Simulation summary

At the vdW-DF3-opt2 level, Y3Sc2Al3O12 in Ia-3d shows a volume of 11.7 Å³/atom. In experiments on it, the volume is 11.55 Å³/atom (diffraction).

At the BLYP level, lithium zinc germanide (Li2ZnGe) in F-43m shows a volume of 15.5 Å³/atom. In the lab, it shows a volume of 14.28 Å³/atom (diffraction).